First-principles data

CoNiRu2 [P-6m2] by MACE-MPA-0 (machine-learned potential) → lowest ω_opt(Γ) (< 0 if imaginary) 106.6 cm⁻¹
AsGa, at a pressure of 3 GPa by PET-OMAD-S (machine-learned potential) → volume per atom 22 A^3/atom [experiment: AsGa (F-43m) at ambient pressure: volume = 22.59 Å³/atom (diffraction)]